{"formula": "MnP-type PdSi", "sg": "Pnma", "lab value": "volume 14.51 Å³/atom (diffraction)", "xc": "HSE12", "atomic volume [A^3/atom]": 15}
{"formula": "rhombohedral Pd6SnPb", "sg": "R-3m, No. 166", "case": "(2,2) superlattice", "xc": "LAK", "remark": "doubtful: the k-mesh, or the interpolation on it, may be too coarse", "electronic density of states near the Fermi level (within about 0.4 eV) [states/eV per atom]": 0.391}